RbGa7 (R-3m): theory against experiment

### Volume
| source | value | notes |
|---|---|---|
| r2SCAN+rVV10 | 22.1 Å³/atom | calculated |
| r2SCAN | 22.48 Å³/atom | calculated |
| expt. | 22.46 Å³/atom | diffraction |
| expt. | 22.46 Å³/atom | diffraction |